DFT results

SevenNet-l3i5 (machine-learned potential) gives NbRu₃O₈ (Cmmm, orthorhombic) (+1% isotropic strain within the (100) plane) an E(ε) − E(0) of 3.290 meV atom⁻¹ and a mean biaxial stress (tension positive) of 4.532 GPa.
PBEsol predicts that α-Al₂O₃ (P = 10 GPa) has a lattice parameter a of 4.717 Å, a unit-cell parameter c of 12.84 Å, a theoretical density of 4.107 g/cm^3, a mean nearest-neighbour (NN) spacing of 1.838 Å, a shortest O nearest-neighbour distance of 1.838 Å and a d_max from O to its first coordination shell of 1.950 Å. As measured, Al2O3 (R-3c) at ambient pressure has a = 4.759, c = 12.991 Å (diffraction). As measured, Al2O3 (sapphire, R-3c) at ambient pressure has a density of 3.98 g/cm³ (293 K).
PBE predicts that Fe₄Ti₄Si₇ (I4/mmm, tetragonal) has a maximum spin magnetic moment on a single atom of 0.960 μ_B.
PBE+D3(BJ) gives InGaAsSb (R3m) an atomic volume of 29 Å³ per atom.
GW (G₀W₀@LDA) predicts that HfSnO₄ (P4̄m2, tetragonal) has a calculated smallest direct gap of 3.594 eV.
PET-OMat-S (machine-learned potential) gives TaNbN2 (P-6m2) an atomic volume of 11 Å³ per atom.
PET-OMat-S (machine-learned potential) predicts that Ag₅CuSn₆ (P3̄m1, trigonal) has a second-order elastic constant C11 of 62.25 GPa, a second-order elastic constant C12 of 66.90 GPa, a second-order elastic constant C13 of 41.67 GPa, a second-order elastic constant C33 of 87.56 GPa and a second-order elastic constant C44 of 21.39 GPa.
PET-MAD-S 1.6 (machine-learned potential) predicts that InGaNAs (P3m1, trigonal) has an atomic volume of 19 Å³ per atom.
EAM (force field) predicts that TiCu (P6̄m2, hexagonal) (remark: doubtful: it relaxed to a cell whose proportions differ from the given one's by over 8%) has a second-order elastic constant C44 of 37.04 GPa, a νH of 0.345, a longitudinal wave velocity of the polycrystalline aggregate of 4.795 km/s, a vt (polycrystal) of 2.334 km/s and a Debye temperature derived from elastic moduli of 316.1 K. Experimentally, Cu0.5Ti0.5 (alloy, amorphous) has a Debye temperature of 326 K (calorimetric, melt-spun ribbon, from low-temperature T^3 term, pulse calorimetry). Experimentally, TiCu (amorphous) has a Poisson's ratio of 0.36 (293 K).
PBEsol predicts that Mg₃ZnS₄ (Pm3̄m, cubic) (-0.75% isotropic strain within the (001) plane) (remark: doubtful) has a lowest q = 0 optical phonon frequency ν_opt (minus sign if imaginary) of 24.92 cm⁻¹.
rev-vdW-DF2 gives NbSi₇C₄Ge₄ (P3m1, trigonal) an electronic density of states near the Fermi level (within about 0.4 eV) of 0.296 states/eV per atom.
SevenNet-0 (machine-learned potential) gives InGa₃O₆ (Cm, monoclinic) (+1.5% isotropic strain within the (001) plane) an E(ε) − E(0) of 4.327 meV atom⁻¹ and a mean biaxial stress (tension positive) of 3.840 GPa.
PBEsol predicts that NbW₂Mo (P2/m, monoclinic) ((001) in-plane biaxial strain of +2%, no out-of-plane cell relaxation) has a calculated energy gap of 0.0 eV.
PBE gives Ta₂WFeB₃ (Cmcm, orthorhombic) a formation energy of -0.6 eV/atom.
PET-OMat-S (machine-learned potential) gives VHfNbO₆ (Cm, monoclinic) (remark: without LO-TO splitting) a top zone-centre optical mode of 773 cm⁻¹.
r2SCAN predicts that Hf3NbO8 (P-4m2) (+2% biaxial strain in the (001) plane) (remark: doubtful: it includes the strain energy of another functional's geometry) has an E(ε) − E(0) of 27.84 meV atom⁻¹.